Simulation summary

| compound | symmetry | system | lab value | method | remark | result |
|---|---|---|---|---|---|---|
| CrFe$_6$Mo$_2$Si$_3$ | Immm, No. 71 | - | - | PBEsol+DMFT | - | maximum PM-phase persistent d-shell moment 1.935 Bohr magnetons; maximum instantaneous local moment of a d shell 2.613 Bohr magnetons |
| AgAu$_3$Mg$_2$Y$_2$ | I4mm, No. 107 | - | - | DFT-HSE06 | - | compression modulus 74 GPa |
| Ag$_2$AlTi | Cmcm, No. 63 | - | - | DFT-HSE06 | - | heat of formation -0.01 eV per atom |
| AlNbRu$_3$Ti | Amm2, No. 38 | - | - | WC | - | density of electronic states g(E) within roughly 0.2 eV on either side of the Fermi level 0.204 states/eV per atom |
| AgAl$_2$IO$_3$ | Cm, No. 8 | - | - | SevenNet-0 (machine-learned potential) | doubtful: it relaxed to a cell whose proportions differ from the given one's by over 8% | lowest optical phonon frequency at Γ (imaginary shown as negative) 21.49 cm⁻¹ |
| RhIr2Al3 | P4/mmm | on the lattice of RhNi2Al3 | - | DFT (LDA) | - | density of electronic states g(E) within roughly 0.2 eV on either side of the Fermi level 0.183 states/eV per atom |
| FO$_4$TaZr | P222$_1$, No. 17 | - | - | DFT-HSE06 | - | heat of formation -3.30 eV per atom |
| IrLu | P6$_3$/mmc, No. 194 | - | - | N12 | - | density of electronic states g(E) within roughly 0.2 eV on either side of the Fermi level 1.003 states/eV per atom; Fermi velocity averaged over the Fermi surface 3.442 10⁵ m/s |
| Co$_2$NbNi | P4/mmm, No. 123 | - | - | WC | doubtful: it includes the strain energy of another functional's geometry | heat of formation -0.26 eV per atom |
| AsBi$_3$Ga$_4$ | P$\bar{4}$3m, No. 215 | - | - | DFT-PBEsol | - | lowest optical phonon frequency at Γ (imaginary shown as negative) 33.98 cm⁻¹ |
| MgPtPd2 | P4/mmm | +2% biaxial strain in the (001) plane | - | vdW-DF-cx | - | lowest optical phonon frequency at Γ (imaginary shown as negative) 121.5 cm⁻¹ |
| AgAlSr$_2$ | P4/mmm, No. 123 | - | - | MS2 | - | volume per atom 30.2 Å3/atom |
| BiKSTe | R3m, No. 160 | - | - | DFT-PBEsol | - | ε$_s$ 31.6 |
| O$_9$Sr$_3$Ti$_2$Zr | P$\bar{3}$m1, No. 164 | - | - | DFT-HSE06 | - | compression modulus 182 GPa |
| Ga$_3$NPSb | P3m1, No. 156 | P = 6 GPa | - | DFT-PBEsol | without LO-TO splitting | highest Γ-point phonon frequency 578 cm⁻¹ |
| LaGdLu2Co4Si4 | Imm2 | - | - | DFT-PBEsol | - | compression modulus 83 GPa |
| Hf3Zn2Ga | P-3m1 | - | - | PET-OMat-S (machine-learned potential) | without LO-TO splitting | highest Γ-point phonon frequency 192 cm⁻¹ |
| AlBNAs | Pmm2 | - | - | DFT-HSE06 | - | calculated band gap E$_g$ 0.00 eV |
| HfSn3Se8 | P-3m1 | - | - | DFT (LDA) | - | energy relative to the composition-weighted average of SnSe$_2$ and HfSe$_2$ in their P$\bar{3}$m1 forms 50.02 meV per atom |
| AuCaGe | P$\bar{6}$m2, No. 187 | in the BaAuGe lattice | - | DFT-PBEsol | - | density of electronic states g(E) within roughly 0.2 eV on either side of the Fermi level 0.488 states/eV per atom; Fermi velocity averaged over the Fermi surface 6.286 10⁵ m/s |
| NiRh$_2$Sb | I4/mmm, No. 139 | - | - | HISS | - | calculated band gap E$_g$ 0.00 eV |
| MoRu | P$\bar{6}$m2, No. 187 | - | - | DFT-HSE06 | - | lowest optical phonon frequency at Γ (imaginary shown as negative) 111.4 cm⁻¹ |
| Ga$_7$Zn | Fm$\bar{3}$m, No. 225 | - | - | DFT-PBEsol | - | mass per unit volume 6.663 g/cc; mean nearest-neighbour (NN) spacing 2.900 angstrom; lattice parameter along the a axis 8.202 angstrom; mean Zn-site bond distance (CN = 12) 2.900 angstrom |
| orthorhombic B$_2$Os | Pmmn, No. 59 | P = 1.5 GPa | - | DFT-PBEsol | - | density of electronic states g(E) within roughly 0.2 eV on either side of the Fermi level 0.205 states/eV per atom; Drude plasma energy ħω_p averaged over directions 4.581 eV; ρ × λ (directional average) 15.12 10⁻¹⁶ Ω m² |
| MgSiO3 post-perovskite | Cmcm | -1% uniaxial strain along [010] | unstrained MgSiO3 (Pbca): electronic permittivity = 2.76 (along a, 60 K, polarised infrared reflectance); unstrained MgSiO3 (clinoenstatite, P21/c): refractive index = 1.66 (at 589 nm) | DFT-PBEsol | - | lowest optical phonon frequency at Γ (imaginary shown as negative) 215.3 cm⁻¹; ε$_∞$ (isotropic average) 3.422; n$_∞$ (orientational average) 1.850 |
| Sc$_4$SiZn$_3$ | R$\bar{3}$m, No. 166 | - | - | DFT-PBEsol | - | c$_{33}$ 192.6 GPa; c$_{44}$ 41.45 GPa; ν$_{VRH}$ 0.267; speed of sound (longitudinal, polycrystalline) 5.672 km/s; isotropic aggregate V$_S$ 3.199 km/s; θ$_D$ from the mean sound velocity 407.0 K |
| Ag$_3$In$_2$ScSe$_6$ | C2/m, No. 12 | - | - | DFT-r2SCAN | - | heat of formation -0.68 eV per atom |
| CdI$_6$Sr$_2$ | P$\bar{3}$1m, No. 162 | P = 1.5 GPa | - | rVV10 | without LO-TO splitting | highest Γ-point phonon frequency 149 cm⁻¹ |
| BaSSeSr | R3m, No. 160 | - | - | DFT-HSE06 | - | calculated band gap E$_g$ 3.03 eV |
| LiAg3I4 | I-42m | - | - | HISS+SOC | - | calculated band gap E$_g$ 3.20 eV |
| Co$_2$NiPt | I4/mmm, No. 139 | (100) in-plane biaxial strain of -1% | - | PET-OMat-S (machine-learned potential) | without LO-TO splitting | highest Γ-point phonon frequency 246 cm⁻¹ |
| Au$_2$Cs$_4$PSb | Amm2, No. 38 | - | - | rMS-RPBEl | doubtful | electron effective mass 0.57 m_e |